{"formula": "Ir1 Mn1 Ni4", "sg": "No. 65", "xc": "r2SCAN meta-GGA", "local magnetic moment on Mn [Bohr magnetons]": 3.47, "local magnetic moment on Ir [Bohr magnetons]": 0.39}
{"formula": "Al1 Co1 Fe1 O4", "sg": "No. 91", "xc": "r²SCAN+U", "local magnetic moment on Co [Bohr magnetons]": -2.48, "local magnetic moment on Fe [Bohr magnetons]": 4.00}
{"formula": "LiSrPuBr6", "sg": "P-31c", "xc": "r²SCAN+U", "local magnetic moment on Pu [Bohr magnetons]": 4.81}
{"formula": "CaPtSbO6", "sg": "P-31c", "xc": "r2SCAN meta-GGA", "local magnetic moment on Pt [Bohr magnetons]": 0.28, "local magnetic moment on O [Bohr magnetons]": 0.10}
{"formula": "F1 I2 Pu1", "sg": "No. 160", "xc": "r²SCAN+rVV10", "local magnetic moment on Pu [Bohr magnetons]": 4.50}
{"formula": "Co5 Pt6 W1", "sg": "No. 65", "xc": "r2SCAN meta-GGA", "local magnetic moment on W [Bohr magnetons]": 0.07}
{"formula": "CoNi3", "sg": "Pmm2", "xc": "r2SCAN meta-GGA", "local magnetic moment on Co [Bohr magnetons]": 2.04, "experimental value": "CoNi3 (alloy, Fm-3m): ordered moment 1.9 μB (for Co, neutron diffuse scattering)"}
{"formula": "Cr1 Mn1 Rh2", "sg": "No. 123", "xc": "r2SCAN meta-GGA", "local magnetic moment on Cr [Bohr magnetons]": -2.99, "local magnetic moment on Mn [Bohr magnetons]": 3.63, "local magnetic moment on Rh [Bohr magnetons]": 0.13}
{"formula": "AgNiPuO6", "sg": "P-31c", "xc": "r²SCAN+U", "local magnetic moment on Ag [Bohr magnetons]": 0.57, "local magnetic moment on Ni [Bohr magnetons]": -1.45, "local magnetic moment on Pu [Bohr magnetons]": 1.29, "local magnetic moment on O [Bohr magnetons]": 0.06}
{"formula": "F11 Yb1 Zr2", "sg": "No. 72", "xc": "r2SCAN meta-GGA", "local magnetic moment on Yb [Bohr magnetons]": 0.98}
{"formula": "Ca2RuAl3", "sg": "R-3m", "xc": "r2SCAN meta-GGA", "local magnetic moment on Ru [Bohr magnetons]": 0.42}
{"formula": "Pu(BF4)3", "sg": "P63/m", "xc": "r²SCAN+U", "local magnetic moment on Pu [Bohr magnetons]": 4.53}
{"formula": "Ba2 O6 Pu1", "sg": "No. 12", "xc": "r2SCAN meta-GGA", "local magnetic moment on Pu [Bohr magnetons]": 1.17}
{"formula": "Al1 Ir1 Rh1 Zr1", "sg": "No. 216", "xc": "r2SCAN meta-GGA", "local magnetic moment on Rh [Bohr magnetons]": 0.27, "local magnetic moment on Ir [Bohr magnetons]": 0.14}
{"formula": "CaLaCo4P4", "sg": "P4/mmm", "xc": "r2SCAN meta-GGA", "local magnetic moment on La [Bohr magnetons]": 0.05, "local magnetic moment on Co [Bohr magnetons]": 0.74}
{"formula": "Cl6 In1 Sn1 V1", "sg": "No. 149", "xc": "r²SCAN+U+rVV10", "local magnetic moment on V [Bohr magnetons]": 1.81}